First-principles data

a (111)-oriented L12 Pd3V surface (4.4 Å film) was studied in r2SCAN+SOC, where its calculated VBM–CBM gap equals 0.00 eV. a (10-10)-oriented PtSiZr surface (P63mc) (14.6 Å film) was studied in HSE12s (remark: doubtful: it includes the strain energy of another functional's geometry), where its γ_surf equals 2.31 J/m^2. The neutral point defect Vac_Cd (site 4 of 4) in Cd7S8Zn (Imm2) (32-atom cell, from the pure elements) was studied in MACE-MPA-0 (machine-learned potential), where its E_f equals 2.16 eV. Within PBEsol, the neutral point defect Vac_Mn in MnO (R-3m) (under -3.6% of biaxial strain in the (0001) plane, 28-atom cell) is found to have a mean outward displacement of first-shell atoms from the defect site of 0.225 Å and a maximum change in position of a host atom of 0.242 Å. Within HISS, a (100)-oriented Ag2GaInTe4 surface (I-42m) (6.3 Å film) is found to have a calculated VBM–CBM gap of 1.78 eV. In experiments on AgGa0.5In0.5Te2 (alloy, I-42d), the band gap is 1.16 eV (film, 295 K, optical absorption edge). Within PBEsol, C4HfNY4 (I4/m) is found to have a V/N of 14.7 A^3/atom. Within r2SCAN, Pd6BBi2 (Fm-3m) is found to have a lattice parameter along the a axis of 8.424 Å. Within r2SCAN+rVV10+SOC, the point defect Ta_Sb (5-fold site) in AsS2Sb2 (C2/m) (1 in 12) is found to have a substitution energy E_sub of -0.67 eV. NbS5Se3W3 (P3m1) was studied in GFN1-xTB (tight binding), where its electronic density of states near the Fermi level (within about 0.4 eV) equals 0.273 states/eV per atom. The point defect Bi_Ge in Ge2Mg6Sr (P4/mmm) (1 in 8) was studied in PBEsol, where its electronic density of states near the Fermi level (within about 0.4 eV) equals 0.360 states/eV per atom. Within r2SCAN, the neutral point defect Vac_Se (site 2 of 4) in S2Se4Sn2Ta (P3m1) (36-atom cell) is found to have an electronic density of states near the Fermi level (within about 0.4 eV) of 0.248 states/eV per atom. Ag2CdGeSe3Te (Amm2) was studied in r2SCAN, where its mass per unit volume equals 5.671 g/cc, its mean NN distance equals 2.527 Å, its lattice parameter along the a axis equals 8.325 Å, its lattice constant b equals 8.628 Å, its c lattice constant equals 12.48 Å and its mean bond length at the Cd site for 4-fold coordination equals 2.726 Å. Within PBEsol, K2NiTe2 (C2/m) is found to have a V/N of 30.3 A^3/atom. Within PBEsol, Al2InNP2 (I-4m2) is found to have a ΔE_f of -0.47 eV atom⁻¹. Ba3La4O9 (R3) was studied in PBEsol, where its CBM effective mass equals 0.56 m0. The point defect Se_O (site 2 of 3) in O8P2SrV (C2/m) (1 in 24) was studied in PBEsol, where its M_tot per cell equals 3 Bohr magnetons and its largest local magnetic moment (spin contribution) equals 0.870 Bohr magnetons. HfMo9Ti2 (Immm) was studied in N12, where its electronic density of states near the Fermi level (within about 0.4 eV) equals 0.712 states/eV per atom. The point defect Sn_Mg (site 1 of 3) in AlCa6Mg5 (C2/m) (1 in 10) was studied in r2SCAN, where its electronic density of states near the Fermi level (within about 0.4 eV) equals 0.636 states/eV per atom. Within HSE06, La6O6SSe (R3) is found to have a ΔE_f of -3.23 eV atom⁻¹. The (010) surface of TbHO2 (P21/m) (3.6 Å film) was studied in HSEsol, where its calculated VBM–CBM gap equals 3.71 eV. W2Mo2Ru10AgIr (Imm2) was studied in BEEF-vdW (remark: doubtful: it includes the strain energy of another functional's geometry), where its enthalpy of mixing ΔH_mix from the Amm2 end members WMoRu5Ag and WMoRu5Ir equals -10.32 meV/atom. Within vdW-DF2, Pb substituting for Ti in TiPdTe4 (P-3m1) (1 in 4) (remark: doubtful: it includes the strain energy of another functional's geometry) is found to have a substitution energy E_sub of 1.85 eV. Cl4O2PdPt3 (C2/m) was studied in r2SCAN, where its CBM effective mass equals 1.39 m0. Within r2SCAN+rVV10, the point defect Co_Mn in MnPd2Pt (P4/mmm) (1 in 8) is found to have an electronic density of states near the Fermi level (within about 0.4 eV) of 0.754 states/eV per atom, a spin polarization around the Fermi energy of -13.38 %, a M_tot per cell of 37.15 Bohr magnetons and a largest local magnetic moment (spin contribution) of 4.209 Bohr magnetons. a (100)-oriented Pd7Ti3 surface (C2/m) (6.9 Å film) was studied in r2SCAN+SOC (remark: doubtful: it includes the strain energy of another functional's geometry), where its γ_surf equals 1.99 J/m^2. Within r2SCAN+D3(BJ), cinnabar-type HgSe is found to have a lattice parameter along the a axis of 4.320 Å and a c lattice constant of 9.825 Å. Ni2O7V2 (C2/c) was studied in r2SCAN (remark: not the ground state), where its V/N equals 13.0 A^3/atom. In the lab, Ni2O7V2 (P21/c) shows a volume of 11.33 Å³/atom (diffraction). Within HSE06, a (110)-oriented half-Heusler AsCdNa surface (4.6 Å film) is found to have an E_vac − E_CBM of 2.56 eV. Within PBEsol, the (100) surface of HfRu2Si2 (I4/mmm) (6.1 Å film) is found to have a γ_surf of 2.58 J/m^2. The (10-11) surface of Nb3W2Mo2 (R-3m) (11.5 Å film) was studied in r2SCAN+SOC (remark: doubtful: it includes the strain energy of another functional's geometry), where its γ_surf equals 3.41 J/m^2. The point defect W_Cr in Ba3Cr2O8 (R-3m) (1 in 4) was studied in PBEsol (remark: doubtful), where its substitution energy E_sub equals -0.33 eV. a (110)-oriented GaReSi surface (P4/nmm) (9.0 Å film) was studied in mTASK, where its work function φ equals 3.86 eV.